DFT results

(11-20) Pt₃Cu surface [R-3m], 6.8 Å film
functional: optPBE-vdW
work function: 5.08 eV

Nb₄AlC₃ MAX phase, tin substituting for aluminum, 25% Sn
functional: DFT-LDA
density of states within about 0.4 eV of the Fermi level: 0.341 states/eV per atom

CaZnAsCl [R-3m]
functional: rVV10
mean electron mass: 0.12 m_e

Cd₂HgTe₃ [Imm2]
functional: DFT (r2SCAN)
volume: 35.3 Å³/atom

CaZnTeO5 [C2/c], (010) surface, 9.2 Å film
functional: PBEsol+U
remark: doubtful: it includes the strain energy of another functional's geometry
surface energy: 1.76 J/m2

Y6Ru8BiSb [P2/m]
functional: DFT (PBEsol)
density of states within about 0.4 eV of the Fermi level: 0.626 states/eV per atom
energy of mixing from Y3Ru4Sb and Y3Ru4Bi in the R-3m structure: 0.143 meV/atom

Sr3HfFe2O9 [P-3m1], neutral Sr vacancy (site 2 of 2), 45-atom cell
functional: r2SCAN+rVV10
net spin moment of the cell: 22 μB
largest spin moment on one atom: 3.638 μB

La5PSe4 [I4/mmm], (110) surface, 9.0 Å film
functional: r2SCAN+rVV10
density of states within about 0.2 eV of the Fermi level: 0.429 states/eV per atom

VSiSb [P4/nmm], (100) surface, 8.8 Å film
functional: r2SCAN+rVV10
density of states within about 0.2 eV of the Fermi level: 0.434 states/eV per atom
spin polarisation near the Fermi level: -45.66 %
largest spin moment on one atom: 1.740 μB

orthorhombic ZnSiN₂, tantalum substituting for zinc, 1 in 8
functional: DFT (PBEsol)
remark: doubtful
substitution energy: 3.78 eV

ZnGa₂SnN₄ [Pmm2], neutral nitrogen interstitial, 32-atom cell, from the pure elements
functional: optB88-vdW
remark: doubtful: it includes the strain energy of another functional's geometry
defect formation energy: 3.66 eV

Ti6Al2N [Fm-3m], neutral Ti vacancy, 36-atom cell
functional: r2SCAN+D3(BJ)-ATM
density of states within about 0.4 eV of the Fermi level: 0.944 states/eV per atom

Sr3Pt4Ga7 [P-1]
functional: HSE03
density of states within about 0.4 eV of the Fermi level: 0.365 states/eV per atom

Sc₅Se₄S [Immm]
functional: PET-MAD-S 1.6 (machine-learned potential)
bulk modulus: 90 GPa

Hf6ZrTi2 [P6/mmm]
functional: HSEsol
calculated band gap: 0.00 eV

Hf2Nb2CN3 [P2/m]
functional: DFT (r2SCAN)
density of states within about 0.4 eV of the Fermi level: 0.363 states/eV per atom

ZrSn₂PtSe₈ [C2], ultrathin sheet, 2 layers
functional: DFT (r2SCAN)
hole mass (harmonic mean over directions): 0.645 m_e

(11-20) Mg₄Pt₂GaGe surface [P-6m2], 10.9 Å film
functional: r2SCAN+rVV10
surface energy: 1.34 J/m2

Sc5In2AlN8 [C222], neutral Sc vacancy (site 1 of 4), 48-atom cell
functional: DFT-LDA
remark: doubtful
net spin moment of the cell: 0.000 μB
largest spin moment on one atom: 0.000 μB

Ti₆Al₂PN [C2/m]
functional: SevenNet-0 (machine-learned potential)
bulk modulus: 117 GPa

Ti₂B [C2/m]
functional: DFT (PBEsol)
bulk modulus: 160 GPa

Sr₂ZnAsSb [Cmc2₁]
functional: DFT (PBEsol)
volume: 29.1 Å³/atom

A15 V₃Pd [Pm-3n], niobium substituting for palladium, 1 in 8
functional: r2SCAN+SOC
substitution energy: 0.57 eV

TiSn2S2Se4 [C2/m], sheet, 2 layers
functional: HSE06+D3
ionization energy: 6.19 eV

Be₆NiO₈ [Fm-3m]
functional: AK13
mean electronic relative permittivity: 4.232
long-wavelength refractive index (mean over directions): 2.057
birefringence (extraordinary less ordinary index): 0.000

(110) MgAg₂Zn surface [Fm-3m], 11.3 Å film
functional: BLYP
work function: 3.93 eV

Y₄GaTeSe₂ [P2/m], neutral gallium-on-tellurium antisite, 32-atom cell
functional: r2SCAN+SOC
density of states within about 0.4 eV of the Fermi level: 0.342 states/eV per atom

Li₂CaHfF₈ [I-4]
functional: hybrid DFT (HSE06)
lattice constant a: 5.116 Å
lattice constant c: 10.55 Å
observed: a = 5.106, c = 10.525 Å (diffraction)

Heusler Co₂MnGa
functional: DFT (PBEsol)
net moment: 1.02 μB/atom
observed: saturation moment per atom 1.012 μB (L21 full Heusler (Cu2MnAl type), magnetometry)

NaMgAsO₄ [I-4], germanium substituting for arsenic, 1 in 5
functional: MVS
net spin moment of the cell: 1.003 μB
largest spin moment on one atom: 0.205 μB

InGa6As3Sb4 [Imm2]
functional: DFT (r2SCAN)
lattice constant a: 4.241 Å
lattice constant b: 4.243 Å
lattice constant c: 41.95 Å

InGaZnO₄ [R3m], gold substituting for zinc, 1 in 4
functional: hybrid DFT (HSE06)
calculated widest gap near the Fermi level: 1.533 eV
calculated gap between filled and empty levels: 1.533 eV
net spin moment of the cell: 1 μB
largest spin moment on one atom: 0.532 μB
observed: undoped InGaZnO4 (phase not stated): band gap 3.4 eV